{"compound": "ZrTiO4", "space_group": "Cmmm", "system": "biaxial ε_∥ = +1.6%, (100) plane", "method": "DFT (PBE)", "softest optical mode frequency at q = 0 (negative if unstable) [cm⁻¹]": -264.2, "ε_∞ (isotropic average)": 6.503, "polarization-averaged long-wavelength refractive index": 2.550, "experimental value": "ZrTiO4 (Pbcn): refractive index = 2.2 (film, at 500 nm)"}
{"compound": "VMn", "space_group": "Pm-3m", "system": "+5.4% shear deformation between [001] and [110]", "method": "WC", "remark": "doubtful", "DOS within ~0.2 eV of E_F [states/eV per atom]": 0.366}
{"compound": "Sr3Hf2SnO9", "space_group": "P4/mmm", "system": "external pressure of 7.5 GPa", "method": "r2SCAN meta-GGA", "volume [Å^3/atom]": 13.2}
{"compound": "ScBiTi2O6", "space_group": "P4/mmm", "method": "r2SCAN meta-GGA", "theoretical energy gap [eV]": 0.00}
{"compound": "PbAs2S4", "space_group": "Pnma", "system": "external pressure of 2 GPa", "method": "DFT (PBE)", "largest S–ligand distance in the first coordination shell [Å]": 2.522, "relative volume variation [%]": -7.365}
{"compound": "NbSe2", "system": "sheet, +2.4% biaxial strain in its plane", "method": "DFT (PBEsol)", "workfunction [eV]": 5.66}
{"compound": "Mo5S4Se6", "space_group": "P-3m1", "method": "rev-vdW-DF2", "formation energy [eV/atom]": -0.58}
{"compound": "2H-WSe2", "space_group": "P6_3/mmc", "method": "optB88-vdW", "softest optical mode frequency at q = 0 (negative if unstable) [cm⁻¹]": 19.83}
{"compound": "Cr3Ga", "space_group": "Pm-3n", "method": "DFT (PBE)", "volume [Å^3/atom]": 12.1, "experimental value": "volume = 12.58 Å³/atom (diffraction)"}
{"compound": "CuS", "space_group": "P42/mmc", "system": "-1.5% uniaxial strain along [110]", "method": "r2SCAN meta-GGA", "DOS within ~0.2 eV of E_F [states/eV per atom]": 0.387, "average Fermi velocity [10⁵ m/s]": 6.284, "energy difference ΔE with respect to the unstrained lattice [meV per atom]": 0.014, "applied uniaxial stress (σ > 0 for tension) [GPa]": -0.021}
{"compound": "K2TaNbO6", "space_group": "R3m", "system": "biaxial ε_∥ = +2.25%, (0001) plane", "method": "PBE0@PBE", "theoretical minimum vertical band gap [eV]": 4.980}
{"compound": "InVO3", "space_group": "R3c", "method": "WC", "theoretical energy gap [eV]": 0.00}
{"compound": "Ga2AlP3", "space_group": "P3m1", "system": "biaxial ε_∥ = +0.5%, (11-20) plane", "method": "PBE0@PBE", "theoretical minimum vertical band gap [eV]": 3.239}
{"compound": "Ti3VO8", "space_group": "P-4m2", "system": "external pressure of 2.5 GPa", "method": "LAK", "DOS within ~0.4 eV of E_F [states/eV per atom]": 0.224, "spin polarization near the Fermi level [%]": 99.40, "largest local magnetic moment (spin contribution) [Bohr magnetons]": 1.046}
{"compound": "GeSi2N4", "space_group": "Imma", "method": "PBE+D3", "theoretical energy gap [eV]": 1.73}
{"compound": "PdCo5", "space_group": "P-6m2", "system": "biaxial ε_∥ = -1.2%, (11-20) plane", "method": "PET-OMat-S (machine-learned potential)", "volume [Å^3/atom]": 11.6}
{"compound": "Nb2AsP", "space_group": "Imm2", "system": "+1% uniaxial strain along [100]", "method": "MACE-MPA-0 (machine-learned potential)", "softest optical mode frequency at q = 0 (negative if unstable) [cm⁻¹]": 122.1}
{"compound": "o-HfO2", "space_group": "Pca2_1", "system": "external pressure of 2.5 GPa", "method": "r2SCAN meta-GGA", "harmonic average of the effective mass of holes over crystal directions [m0]": 1.913}
{"compound": "TaMo", "space_group": "Cmmm", "system": "+2.25% biaxial strain in the (100) plane", "method": "PET-OMat-S (machine-learned potential)", "volume [Å^3/atom]": 17.3}
{"compound": "NiAl", "space_group": "R-3m", "method": "r2SCAN meta-GGA", "remark": "without LO-TO splitting", "highest Γ-point phonon frequency [cm⁻¹]": 357}
{"compound": "Al4AsPO3", "space_group": "P-6m2", "method": "MACE-MPA-0 (machine-learned potential)", "softest optical mode frequency at q = 0 (negative if unstable) [cm⁻¹]": -321.7}
{"compound": "LiAsP3O10H", "space_group": "C2", "method": "HSEsol", "theoretical energy gap [eV]": 5.90}
{"compound": "ScBN2", "space_group": "P-3m1", "system": "lattice fixed to that of AlBN2", "method": "rev-vdW-DF2", "remark": "doubtful", "DOS within ~0.2 eV of E_F [states/eV per atom]": 0.514}
{"compound": "LiCaHGeO4", "space_group": "P2_1", "system": "lattice fixed to that of LiCaHSiO4", "method": "rSCAN", "theoretical energy gap [eV]": 4.81}
{"compound": "HfSe2", "space_group": "P4_2/nmc", "method": "HSE06@PBE", "theoretical energy gap [eV]": 0.96, "experimental value": "HfSe2 (phase not stated): band gap = 1.13 eV (indirect, bulk)"}
{"compound": "Ta2NbSi6", "space_group": "C222", "system": "biaxial ε_∥ = +2.4%, (001) plane", "method": "DFT (PBEsol)", "DOS within ~0.2 eV of E_F [states/eV per atom]": 0.357}
{"compound": "MgCrO4", "space_group": "I4_1/amd", "method": "DFT (PBEsol)", "formation energy [eV/atom]": -2.15, "experimental value": "MgCrO4 (phase not stated): formation enthalpy = -321.1 kcal/mol (298 K)"}
{"compound": "CaZnSeTe", "space_group": "R3m", "system": "external pressure of 3 GPa", "method": "HSE06@PBE", "theoretical energy gap [eV]": 1.36}
{"compound": "W6PtCo", "space_group": "Pm-3", "system": "lattice fixed to that of W6PtAl", "method": "revPBE", "magnetic moment per atom [Bohr magnetons per atom]": 0.22}
{"compound": "CdMg5Te6", "space_group": "C2", "method": "r2SCAN meta-GGA", "electron band mass [m0]": 0.38}
{"compound": "In2GaAl3Sb6", "space_group": "P3m1", "method": "r2SCAN meta-GGA", "elastic stiffness constant C13 [GPa]": 23.59, "elastic stiffness constant C33 [GPa]": 110.0, "elastic stiffness constant C44 [GPa]": 22.81, "Hill-averaged Poisson ratio": 0.264, "H_V (empirical estimate) [GPa]": 4.284, "speed of sound (longitudinal, polycrystalline) [km/s]": 4.236}
{"compound": "Cu2InAlSe4", "space_group": "I-4", "method": "PBE+D3", "volume [Å^3/atom]": 23.2}